DFT results

Crystal & Symmetry & System & Method & Remark & Result & measured \\
\hline
(010) ordered Ge$_{0.5}$Si$_{0.5}$O$_2$ surface & Pc, #7 & film thickness 7.1 Å & DFT-PBEsol & - & calculated direct band gap 3.023 eV & - \\
ordered Sn$_{0.25}$Ge$_{0.25}$Si$_{0.5}$O$_2$ & C2, #5 & - & DFT-PBEsol & - & ρ 3.385 g/cm³; average nearest-neighbor distance 1.668 angstrom; a 7.137 angstrom; b 7.121 angstrom; unit-cell parameter c 7.249 angstrom; lattice angle β of the conventional cell 90.00 deg & - \\
Si$_3$Ti$_2$Zr$_3$ & P6$_3$/mcm, #193 & Hf replacing Ti, dopant: Hf, 25% & DFT-PBEsol & - & DOS near E$_F$ (about ±0.4 eV) 0.572 states/eV per atom & - \\
(0001) hexagonal Si$_2$Ta surface & - & film thickness 8.8 Å & DFT-PBEsol & - & DOS near E$_F$ (about ±0.2 eV) 0.785 states/eV per atom & - \\
2H-S$_2$W & - & freestanding sheet, 3-layer slab & hybrid DFT (HSE06) & - & calculated energy gap 1.83 eV & S2W (P63/mmc): optical gap = 1.98 eV (nanostructure, 1 layer, room-temperature photoluminescence) \\
C15 Be$_2$Ta & - & Cu replacing Ta, 1/8 substitution & DFT (r2SCAN) & - & DOS near E$_F$ (about ±0.4 eV) 0.500 states/eV per atom & - \\
AlNbO$_4$ & Cmc2$_1$, #36 & - & DFT-PBE & - & electron band mass 2.04 mₑ & - \\
BInP$_2$ & R3m, #160 & Pb replacing In, 1/7 substitution & PET-OMat-S (machine-learned potential) & - & ΔE$_{sub}$ 1.24 eV & - \\
ordered SnS$_{1.5}$Se$_{0.5}$ & C2/m, #12 & - & r²SCAN+D3(BJ) & - & average layer-to-layer distance 6.067 angstrom & - \\
BBe$_2$ & - & slab model of the (111) surface, thickness ~11 Å, Mn replacing the outermost Be atoms & DFT-PBE & - & DOS near E$_F$ (about ±0.2 eV) 0.543 states/eV per atom; degree of spin polarisation around E$_F$ -50.55 %; maximum local spin moment 2.862 μB & - \\
GaAl2N2As & I-4m2 & (100) surface, 5.1 Å film & DFT-PBEsol & - & workfunction 3.99 eV & - \\
CuPt-ordered InGaSb2 & R3m & (11-20) surface, 6.8 Å film & hybrid DFT (HSE06) & - & CBM depth below vacuum 4.29 eV & - \\
Co$_4$Cu$_3$ & P3m1, #156 & - & DFT (r2SCAN) & doubtful: it includes the strain energy of another functional's geometry & ΔE$_f$ 0.07 eV atom⁻¹ & - \\
rock-salt YN & Fm-3m & (001) surface, 7.4 Å film & HSE06@PBE & - & CBM depth below vacuum 2.40 eV & - \\
ordered HfPtSe$_{1.5}$S$_{2.5}$ & - & freestanding sheet & DFT-PBEsol & - & ΔE$_f$ -0.94 eV atom⁻¹ & - \\
ordered W$_{0.5}$Mo$_{0.5}$Te$_2$ & Cm, #8 & freestanding sheet, layer number N = 1 & MACE-MPA-0+D3(BJ) (machine-learned potential) & - & cleavage energy E$_{cl}$ 0.55 J m-2 & - \\
Br$_4$Cl$_2$CsRbSn & I$\bar{4}$m2, #119 & - & SevenNet-0 (machine-learned potential) & - & ΔE$_f$ -1.44 eV atom⁻¹ & - \\
Al$_3$As$_3$Ga$_3$PSb$_2$ & P31m, #157 & - & DFT (r2SCAN) & - & ρ 4.502 g/cm³; average nearest-neighbor distance 2.452 angstrom; a 7.069 angstrom; unit-cell parameter c 6.728 angstrom; mean bond length at the Sb site for 4-fold coordination 2.628 angstrom; mean bond length at the P site for 4-fold coordination 2.366 angstrom & - \\
Ca$_2$O$_6$TaV & P4/mmm, #123 & - & DFT-PBEsol & - & net magnetic moment μ 0.18 μB per atom & - \\
Th2SeS5 & Pm & sheet, 1 layer & r²SCAN+D3(BJ) & - & cleavage energy E$_{cl}$ 0.28 J m-2 & - \\
ordered In$_{0.75}$Ga$_{0.25}$N & Pm, #6 & - & DFT-PBEsol & - & cell volume per atom 14.4 Å^3/atom & - \\
MgO$_6$Zn$_5$ & P3m1, #156 & P replacing O (site 2 of 6), 1/18 substitution & DFT-PBE & - & a 3.314 angstrom; unit-cell parameter c 16.10 angstrom; average bond length at the dopant site (4 nearest neighbors) 2.283 angstrom; relative change in mean atomic volume 3.184 % & - \\
ordered Sn$_{0.75}$Si$_{0.125}$Ge$_{0.125}$O$_2$ & Immm, #71 & - & DFT-PBE & - & ΔE$_f$ -1.74 eV atom⁻¹ & - \\
S$_2$SeZn$_3$ & I$\bar{4}$m2, #119 & neutral S self-interstitial, -1.5% biaxial (001) strain, 30-atom supercell, elemental reference states & DFT (LDA) & doubtful: it includes the strain energy of another functional's geometry & E$_f$ 1.80 eV & - \\
(010) HfO$_4$Sn surface & Cmmm, #65 & film thickness 10.4 Å & DFT-PBE & - & average nearest-neighbor distance 2.038 angstrom; geometric slab thickness excluding atomic radii 9.608 angstrom; shortest nearest-neighbor distance 1.990 angstrom & - \\
LaO$_3$Y & P3m1, #156 & neutral missing O atom (4-fold site), 30-site supercell & AM05 & - & calculated largest gap near E$_F$ 3.013 eV; calculated highest occupied to lowest unoccupied eigenvalue gap 0.585 eV & - \\
InLiO & P4/mmm, #123 & neutral In antisite on the Li site, 24-site supercell & DFT-PBEsol & - & DOS near E$_F$ (about ±0.4 eV) 0.152 states/eV per atom & - \\
(11$\bar{2}$0) ordered Ga$_{0.6}$Al$_{0.4}$P$_{0.4}$As$_{0.6}$ surface & R3m, #160 & film thickness 4.0 Å & PET-OMat-S (machine-learned potential) & - & surface energy γ 0.53 J m-2 & - \\
Ta3NbN4O4 & Cm & - & HSE06@PBE & - & calculated largest gap near E$_F$ 3.394 eV; calculated highest occupied to lowest unoccupied eigenvalue gap 3.394 eV & - \\
(100) GeHfNiSi surface & Pmn2$_1$, #31 & film thickness 5.8 Å & DFT-PBEsol & - & surface energy γ 1.46 J m-2 & - \\
(11$\bar{2}$0) CsFLaN surface & R3m, #160 & film thickness 7.7 Å & PBE0@PBE & - & ionization potential (IP) 2.97 eV & - \\
(11$\bar{2}$0) CdPbSeTe surface & R3m, #160 & film thickness 6.5 Å & DFT-PBE & - & average nearest-neighbor distance 2.781 angstrom; geometric slab thickness excluding atomic radii 5.300 angstrom; shortest nearest-neighbor distance 2.647 angstrom & - \\